Formula & Space group & System & Functional & Remark & Calculated band gap [eV] & expt. \\
\hline
PtNi$_3$Zn$_4$ & R3 & - & DFT (r2SCAN) & - & 0.00 & - \\
HfZr$_3$O$_8$ & P$\bar{4}$m2 & +0.8% uniaxial strain along [110] & HSE06@PBE & - & 6.11 & - \\
trisodium orthovanadate & I$\bar{4}$2m & +2.4% biaxial strain in the (001) plane & DFT (r2SCAN) & - & 4.25 & - \\
lead(II) titanate & Pm$\bar{3}$m & on the lattice of PbHfO3 & DFT-PBE & - & 1.63 & - \\
ScInN$_2$ & P4/mmm & -3% uniaxial strain along [110], other dimensions held & GW (G0W0@PBE) & - & 1.41 & - \\
θ-aluminum(III) oxide & C2/m & +2.25% shear strain between [001] and [010] & HSE06+D3(BJ) & - & 6.27 & unstrained Al2O3 (θ, C2/m): band gap = 7.4 eV \\
RhPt & R$\bar{3}$m & -0.8% biaxial strain in the (0001) plane & DFT (r2SCAN) & - & 0.00 & - \\
In4TeSeS2 & P3m1 & +1.5% biaxial strain in the (0001) plane & HSE03 & doubtful: the step to a band edge, which was taken from another method's bands, may not hold here & 0.52 & - \\
Ga$_3$AlN$_4$ & P$\bar{4}$3m & - & r²SCAN+D3(BJ) & - & 2.87 & Ga3AlN4 (alloy, P63mc): band gap = 3.95 eV (film, 106 nm, 300 K, spectroscopic ellipsometry) \\
MgNiTi2O6 & R3 & at 5 GPa & DFT-PBEsol & - & 1.16 & - \\
silicon(IV) selenide & Ibam & -0.75% biaxial strain in the (100) plane & HSE06@PBE & - & 2.35 & unstrained SiSe2 (phase not stated): band gap = 2.4 eV \\
Cd$_3$B$_2$Ge$_3$C$_2$ & P$\bar{6}$m2 & at 1.5 GPa & SCAN & - & 0.00 & - \\
Pb$_2$SSe & P2/m & +2% biaxial strain in the (010) plane, other dimensions held & hybrid DFT (HSE06) & - & 0.76 & unstrained PbS0.5Se0.5 (alloy, Fm-3m): band gap = 0.33 eV (300 K) \\
WMoTe$_4$ & P2$_1$/m & +1.2% biaxial strain in the (001) plane & optB88-vdW & - & 0.00 & - \\
zinc-blende ZnTe & - & - & GW (G0W0@PBE) & - & 2.06 & band gap = 2.26 eV (bulk) \\
CdZnSe2 & P-4m2 & - & HSE06@PBE & - & 1.72 & CdZnSe2 (alloy, F-43m): band gap = 2.1 eV (experimental value quoted from Adachi's 2009 compilation) \\
GeSi$_2$ & P$\bar{3}$m1 & - & hybrid DFT (HSE06) & - & 0.95 & - \\
hafnium germanate & Cmmm & on the lattice of TiGeO4 & HSEsol & - & 3.58 & - \\
RuNiAl$_3$ & I4mm & - & DFT-PBE & - & 0.00 & - \\
HfZrV2Si4 & Pm & - & DFT-PBE & - & 0.00 & - \\
B2NP & P-4m2 & - & DFT-PBEsol & - & 0.36 & - \\
RuCo$_2$NiSi$_8$ & R3m & +2.25% biaxial strain in the (0001) plane, other dimensions held & DFT-PBE & - & 0.00 & - \\
Be$_{12}$Co & I4/mmm & - & DFT-PBEsol & - & 0.00 & - \\
zirconium(IV) oxide & Pca2$_1$ & +2.25% uniaxial strain along [001], other dimensions held & PBE0@PBE & - & 6.51 & ZrO2 (phase not stated): band gap = 5.8 eV (gate oxide) \\
Pb2Zn2S3Se & P3m1 & - & HSE06@PBE & - & 1.53 & - \\
CdZnF$_4$ & Cmmm & - & GW (G0W0@PBE) & - & 6.02 & - \\
trimagnesium diphosphide & Pn$\bar{3}$m & on the lattice of Mg3As2 & rSCAN & - & 1.41 & unstrained Mg3P2 (Ia-3): band gap = 1.6 eV (approximate value) \\
TlSbSTe & Pmm2 & - & DFT (LDA) & - & 0.00 & - \\
Cd$_3$ZnSe$_4$ & Cmmm & - & LAK & - & 0.38 & - \\
cubic KSF & Fm$\bar{3}$m & +2% biaxial strain in the (001) plane & B3LYP & - & 9.42 & unstrained K2SiF6 (Fm-3m): optical gap = 9.6 eV (powder, 7.3 K, exciton peak in synchrotron VUV luminescence excitation spectrum) \\
Hf$_5$Ga$_3$ & P6$_3$/mcm & - & DFT-PBE & - & 0.00 & - \\
K2PtF4 & Fmmm & - & LAK & - & 0.00 & - \\